DFT results

HSE predicts that Sr2MnZnO2SeS [P3m1] (2 + 2 superlattice) has a computed bandgap energy of 2.04 eV. GGA-PBEsol predicts that Zn$_3$NiGd$_2$ [Pmm2, no. 25] has a net spin moment of 2.40 μB/atom. vdW-DF3-opt2 predicts that zinc blende cadmium selenide has a volume per atom of 29.0 Å³ per atom. In experiments on CdSe (P63mc), the volume is 28.05 Å³/atom (diffraction). GGA-PBEsol gives CsGeI$_3$ (cesium germanium iodide) [R3m, no. 160] (remark: doubtful: the k-mesh, or the interpolation on it, may be too coarse) a CBM effective mass of 0.22 m_0. AM05 gives Ag2B [P63/mmc] a mean density of states in a window of roughly ±0.4 eV centred on E$_F$ of 0.345 states/eV per atom. SevenNet-l3i5 (machine-learned potential) gives Ga$_2$Ni$_2$IrRuLi$_2$ [P$\bar{4}$m2, no. 115] (1/1 SL) a volume per atom of 12.5 Å³ per atom. PBEsol+SOC predicts that InFe$_2$S$_2$ [I4/mmm, no. 139] has a mean density of states in a window of roughly ±0.4 eV centred on E$_F$ of 0.430 states/eV per atom. r²SCAN predicts that CdPbSTe [R3m, no. 160] has a CBM effective mass of 0.17 m_0. v2-sregTM gives Al$_2$MgSe$_2$S$_2$ [P$\bar{4}$, no. 81] (2/2 SL) a m$_h$* (harmonic average over directions) of 1.373 m_0. HSE gives Zr$_2$Mg [R$\bar{3}$m, no. 166] (remark: doubtful: it includes the strain energy of another functional's geometry) a heat of formation of 0.02 eV/atom. EV93 gives CuAgC4N6 [C2/m] (1 + 1 superlattice) a mean electronic dielectric constant ε$_∞$ of 3.520 and an orientationally averaged refractive index in the long-wavelength limit of 1.876. GGA-PBEsol gives delafossite AgAlO2 [R-3m] (remark: doubtful) a m$_h$* (harmonic average over directions) of 1.105 m_0.